crystal & symmetry & case & functional & remark & calculated energy band gap [eV] & experiment \\
\hline
zinc-blende BeS & F-43m & - & PBE+D3 & - & 3.1 & band gap = 5.5 eV \\
Ru$_{2}$TiGe & No. 225 & - & r2SCAN+D4 & - & 0.1 & - \\
CdCl2-type CoCl$_{2}$ & - & - & r2SCAN0 & - & 5.8 & optical gap = 3.35 eV (single crystal, charge-transfer absorption edge) \\
NaLuS$_{2}$ & No. 166 & - & HSEsol & - & 3.1 & - \\
defect chalcopyrite HgGa$_{2}$S$_{4}$ & No. 82 & r2SCAN-optimized structure & G0W0 from r2SCAN & - & 3.0 & band gap = 2.84 eV (300 K, same data interpreted as direct gap, unpolarized, optical measurements) \\
CaMg2Bi2 & P-3m1 & - & vdW-DF2 & - & 0.4 & - \\
bütschliite K$_{2}$Ca(CO$_{3}$)$_{2}$ & - & - & r2SCAN meta-GGA & - & 5.1 & - \\
Na$_{2}$ZnGe$_{2}$S$_{6}$ & No. 9 & r2SCAN-optimized structure & evGW0 & - & 4.4 & band gap = 3.25 eV \\
BaSi2O5 & Pnma & - & r2SCANh & - & 6.4 & - \\
Cs$_{2}$HgSe$_{2}$ & No. 55 & geometry from r2SCAN plus rVV10 nonlocal correlation & G0W0 from PBE & - & 3.5 & optical gap = 2.9 eV (powder, diffuse reflectance onset) \\
Cs$_{2}$HfF$_{6}$ & No. 164 & - & vdW-DF2 & - & 7.0 & - \\
1T-PtS$_{2}$ & - & geometry from r2SCAN plus rVV10 nonlocal correlation & evGW0 & - & 1.2 & band gap = 0.95 eV (layer-type structure) \\
CuN3 & I41/a & on the r2SCAN structure & HSE06 with spin-orbit coupling & - & 2.4 & band gap = 4.17 eV \\
Ba$_{2}$ZrS$_{4}$ & No. 139 & - & DFT (PBE) & - & 0.6 & - \\
lawrencite (FeCl2) & R-3m & on the r2SCAN+U+rVV10 structure & G0W0 from r2SCAN & by VASP & 2.1 & - \\
Cd$_{4}$P$_{2}$I$_{3}$ & No. 61 & - & r2SCAN+rVV10 & - & 2.0 & - \\